{"formula": "Au3In", "sg": "Pm-3m", "experimental value": "Au3In (Pmmn): volume 17.98 Å³/atom (diffraction)", "xc": "SevenNet-0 (machine-learned potential)", "average volume per atom [Å³/atom]": 19}
{"formula": "wurtzite CdTe", "experimental value": "CdTe (F-43m): volume 34.01 Å³/atom (diffraction)", "xc": "PBE+D3", "average volume per atom [Å³/atom]": 35}
{"formula": "Sn2Ge2SeTe3", "sg": "Cm", "xc": "DFT-r2SCAN", "average volume per atom [Å³/atom]": 29}
{"formula": "SrSnO3", "sg": "Pm-3m", "case": "at 20 GPa", "experimental value": "SrSnO3 (Pnma) at ambient pressure: volume 13.13 Å³/atom (diffraction)", "xc": "DFT-PBEsol", "average volume per atom [Å³/atom]": 12}
{"formula": "strontium manganese oxide Sr2Mn2O5", "sg": "#123", "case": "input structure: Cmmm, No. 65", "experimental value": "Sr2Mn2O5 (Pbam): volume 12.58 Å³/atom (diffraction)", "xc": "DFT-PBEsol", "remark": "not the ground state", "average volume per atom [Å³/atom]": 12}
{"formula": "Sc2YAlO6", "sg": "R3", "xc": "RPBE", "average volume per atom [Å³/atom]": 12}
{"formula": "lithium cobalt niobium oxide Li2Co3NbO8", "sg": "#166", "case": "-1% uniaxial deformation along [1-100]", "xc": "PET-MAD-S 1.6+D3(BJ) (machine-learned potential)", "average volume per atom [Å³/atom]": 9}
{"formula": "tantalum vanadium carbide TaV3C4", "sg": "#65", "xc": "DFT-PBE", "average volume per atom [Å³/atom]": 10}